DFT results

Formula & Symmetry & System & Theory & Result & measured \\
\hline
PbNi2F6 & P4_2/mnm, no. 136 & - & r2SCAN+U & magnetic moment per atom 0.00 Bohr magnetons per atom & - \\
ScPt2Al & Fm-3m, no. 225 & - & the RPA on formation and cohesion (on PBEsol's orbitals) & formation energy in the random phase approximation -1.15 eV per atom & - \\
HgZn3CrCl8 & C2 & - & r2SCAN+U & theoretical E_g (direct) 1.74 eV & - \\
KTa2O4F3 & I4/mmm, no. 139 & - & HSE & theoretical E_g (direct) 4.57 eV & - \\
K2VCl4F2 & C2/m, no. 12 & - & r2SCAN+rVV10 & density 2.57 g/cm³; formation energy with respect to competing phases -14 meV per atom; cohesive energy 3.91 eV per atom & - \\
NaMo2O4 & P-1 & - & r2SCAN+U & maximum on-site magnetic moment 1.77 Bohr magnetons; μ_0M 0.12 T & - \\
Y2AsI2 & P-3m1, no. 164 & - & r2SCAN+rVV10 & density 5.33 g/cm³; formation energy with respect to competing phases -93 meV per atom; cohesive energy 4.66 eV per atom; DOS at the Fermi level 0.29 per eV per atom & - \\
NaLi3TeO5 & P-1, no. 2 & - & DD-r2SCANH with spin-orbit coupling & lowest direct band-to-band transition energy minus band gap in DD-r2SCANH 0.15 eV & - \\
Li2MnSn3O8 & Pc, no. 7 & - & a learned potential, on a structure that the potential relaxed and DFT didn't & MLIP-relaxed volume (no DFT relaxation) 12.23 A^3/atom; MLIP formation energy (MLIP-relaxed structure, no DFT relaxation) -2.020 eV per atom; MLIP energy above competing phases (MLIP-relaxed structure, no DFT relaxation) 71 meV per atom & - \\
CsAgPtCl6 & F-43m, no. 216 & - & DFT-LDA & average volume per atom 25.8 A^3/atom & - \\
SrCd2Si2 & I4/mmm, no. 139 & compare: mixture & PBE against the same mixture & ΔE_PBE vs. competing-phase mixture 33 meV per atom & - \\
PtCdPb & Pnma & - & r²SCAN & magnetic moment per atom 0.00 Bohr magnetons per atom & - \\
Th2P2Te & P-3m1, no. 164 & - & HSE & theoretical bandgap energy 1.03 eV & - \\
AgYP2Se6 & P-31c, no. 163 & no spin & r²SCAN & density 4.52 g/cm³; cohesive energy 3.57 eV per atom & - \\
Tl3TaS4 & I-43m, no. 217 & - & HSE & theoretical bandgap energy 3.20 eV & band gap 2.7 eV (optical absorption edge) \\
NiPd & I4_1/amd, no. 141 & - & r²SCAN & magnetic moment per atom 0.58 Bohr magnetons per atom & - \\